* RhSi (P21/c), -1.5% biaxial strain in the (100) plane: GGA-PBE mean in-plane stress, positive in tension -5.865 GPa
* cubic perovskite yttrium orthoaluminate: GGA-PBE elastic constant C44 146.6 GPa, Poisson's ratio (Hill average) 0.222, longitudinal speed of sound in a polycrystal 8.511 km/s, transverse speed of sound in a polycrystal 5.090 km/s, elastic Debye temperature 772.3 K; vs expt.: YAlO3 (Pnma): longitudinal speed of sound = 8.127 km/s (isotropic value from measured K); YAlO3 (perovskite structure, Pnma): transverse speed of sound = 4.57 km/s (polycrystal)